Computed values

Formula, Symmetry, lab value, Theory, Remark, Average volume per atom [Å³ per atom]
tetragonal ZnSiSb2, "I-42d, No. 122", -, DFT-r2SCAN, -, 27.5
hexagonal Cd3AlTi12P2, "P-6, No. 174", -, DFT-PBEsol, -, 16.6
monoclinic Na2HOBr, "P21/m, No. 11", -, DFT-r2SCAN, -, 16.6
MnRe3Al2, Amm2, -, DFT-r2SCAN, -, 13.6
tetragonal InAgZr2, "P4/mmm, No. 123", -, DFT-PBEsol, -, 20.1
orthorhombic ZrHf3N4O2, "Amm2, No. 38", -, DFT-PBEsol, doubtful: it relaxed to a cell whose proportions differ from the given one's by over 8%, 17.1
tetragonal In3Hg2Li3Se8, "P-4, No. 81", -, DFT-HSE06, -, 27.1
NiAs-type MoN, -, MoN (P63mc): volume 10.01 Å³/atom (diffraction), DFT-PBEsol, -, 9.8
Sr2Ir3Rh, R-3m, -, DFT-PBEsol, -, 18.5
Na4GaI5, C2/m, -, DFT (LDA), -, 31.5
orthorhombic PdV5, "Cmmm, No. 65", -, optPBE-vdW, -, 13.7
tetragonal Sn8CdMgTe10, "P4/m, No. 83", -, PET-MAD-S 1.6 (machine-learned potential), -, 31.5
VSn2, P6222, VSn2 (Fddd): volume 20.24 Å³/atom (diffraction), PET-OMat-S (machine-learned potential), -, 19.8
RuNiAl, Cmcm, -, MACE-MPA-0 (machine-learned potential), -, 12.9
orthorhombic La4SbSe2S, "Imma, No. 74", -, PET-OMat-S (machine-learned potential), -, 29.4
rhombohedral Zr5SeO7, "R3m, No. 160", -, MACE-MPA-0 (machine-learned potential), doubtful: it relaxed to a cell whose proportions differ from the given one's by over 8%, 14.5
tetragonal TiZrSi2O8, "I-4, No. 82", -, rigid-ion Morse (force field), -, 10.0
orthorhombic Hf2ScCaN4, "Imma, No. 74", -, DFT-PBEsol, -, 11.9
tetragonal Nb2ZrCaO8, "I-4m2, No. 119", -, DFT-r2SCAN, -, 13.9
monoclinic ordered Zr0.5Ti0.5Te2, "P2/m, No. 10", -, rev-vdW-DF2, -, 28.1
tetragonal CuTlF3, "I4/mcm, No. 140", -, DFT-PBEsol, -, 14.0
rhombohedral Zn3Hg2SeTe4, "R3m, No. 160", -, Stillinger-Weber (force field), -, 29.3
CaCdZnNAs, P21/m, -, PET-MAD-S 1.6 (machine-learned potential), -, 18.0
KMnCl3, P21/m, -, DFT-HSE06, not the ground state, 32.2